Simulation summary

K3Be3BP4 (P63/mmc) / a learned potential, on a structure that the potential relaxed and DFT didn't / volume by a learned potential, on a structure that it relaxed and DFT didn't 21.16 Å³ per atom / formation energy by a learned potential, on a structure that it relaxed and DFT didn't -0.444 eV per atom / energy above rivals by a learned potential, on a structure that it relaxed and DFT didn't 106 meV per atom
NaNbSe2 (P63/mmc) / optB86b-vdW / density 5.60 g/cm³
LiZn2BO4 (I-42m), neutral V_Li center / r²SCAN / energy of a vacancy of the least electronegative element 4.47 eV / change of the net moment by a vacancy 0.00 μB
LiTiCl3 (Fddd) / a test of r²SCAN+U+rVV10's magnetic order (no splitting calculated) / mean altermagnetic splitting in HSE06 0.000 eV
CsOsCl6 (R-3) / r²SCAN+rVV10 / density 4.08 g/cm³ / energy above competing phases 8 meV/atom / cohesive energy 3.34 eV/atom
LiCrMoCl7 (Pc) / r²SCAN / density 2.45 g/cm³ / energy above competing phases 12 meV/atom / cohesive energy 3.48 eV/atom
LiScZn2Si2 (P-3m1) / PBE (remark: metallic, and in good metals electrons carry most of the heat) / Debye mean of the sound speeds 3.77 km/s / highest sound speed in any direction 6.61 km/s / lowest sound speed in any direction 3.00 km/s / acoustic impedance of a polycrystal 24.2 MRayl / least lattice thermal conductivity at 300 K by Cahill's model 0.98 W/(m K)
ZrMn6Sn4Ge2 (P6/mmm) / r²SCAN / density 7.84 g/cm³ / energy above competing phases 125 meV/atom / cohesive energy 3.63 eV/atom / states at Fermi level 0.63 per eV per atom
Lu2(SO4)3 (C2) / r²SCAN+rVV10 / density 4.27 g/cm³ / energy above competing phases 87 meV/atom / cohesive energy 5.33 eV/atom
VSO4 (Cmcm) / r²SCAN / largest atomic moment 2.24 μB / magnetisation 0.00 T / lead of parallel spins over the best other order -46.4 meV per magnetic atom
NaFeS2 (P41212) / r²SCAN / largest atomic moment 3.41 μB / magnetisation 0.00 T / lead of parallel spins over the best other order -493 meV per magnetic atom
La2NiPt (Amm2) / r²SCAN / density 9.13 g/cm³ / energy above competing phases 7 meV/atom / cohesive energy 5.31 eV/atom / states at Fermi level 0.76 per eV per atom
Tl2Au2P2Se6 (C2/m) / r²SCAN+rVV10 / energy of formation -0.25 eV/atom
Li2FeTeO6 (P1) / r²SCAN+U / density 4.61 g/cm³ / energy above competing phases 58 meV/atom
ZnPtF6 (R-3) / r²SCAN / density 6.32 g/cm³ / energy above competing phases -85 meV/atom / cohesive energy 3.51 eV/atom; vs experimental value: density = 6.31 g/cm³ (LiSbF6 type, powder)
CaHBr (P4/nmm) / G0W0 with the Bethe-Salpeter equation (from r²SCAN) (remark: estimated for the indirect exciton, with the direct one at 6.25 eV) / theoretical optical gap by G0W0 and the Bethe-Salpeter equation 6.12 eV
ZnVBrCl3 (Pmc21) / r²SCAN+U / largest atomic moment 2.48 μB / magnetisation 0.00 T / lead of parallel spins over the best other order -123.2 meV per magnetic atom
LiLaO2 (P4/nmm) / r²SCAN / theoretical least direct gap 4.10 eV
alpha-BiB3O6 (C2) / r²SCAN / electronic permittivity by r2SCAN 3.31; vs experimental value: electronic permittivity = 2.9 (monoclinic, single crystal, along b, 300 K, polarized IR reflectivity)
Rb2HgSe2 (Ibam) / r²SCAN / net moment 0.00 μB/atom
BaYCuMnO5 (P4/nmm) / r²SCAN / volume 12.5 Å³/atom
CaZnAl (Pnma) / r²SCAN / energy of formation -0.34 eV/atom
LaPd3Pb2 (P6/mmm) / r²SCAN / volume 22.6 Å³/atom
Li2ScGe (Fm-3m) / PBE / energy of formation -0.32 eV/atom
Th7Ni3As14 (Imm2), compare: mixture / RPBE / volume in RPBE 22.52 Å³ per atom / formation energy in RPBE -0.914 eV per atom
Cs2MgPb (P4/nmm) / r²SCAN / volume 53.9 Å³/atom
GdAlF6 (R-3) / r²SCAN / largest atomic moment 6.85 μB / magnetisation 0.69 T / lead of parallel spins over the best other order 0.0 meV per magnetic atom
GdYbO2F (P-3m1) / r²SCAN / volume 14.1 Å³/atom
Mg3(BO3)I3 (P-1) / PBE / volume 30.2 Å³/atom
Cs3SbSe3 (P213) / r²SCAN+rVV10 / net moment 0.00 μB/atom
full-Heusler Mn2TiAl / r²SCAN / energy of formation -0.30 eV/atom
MnRhGa (P63/mmc) / r²SCAN / density 8.88 g/cm³ / energy above competing phases 3 meV/atom / cohesive energy 4.38 eV/atom / states at Fermi level 0.39 per eV per atom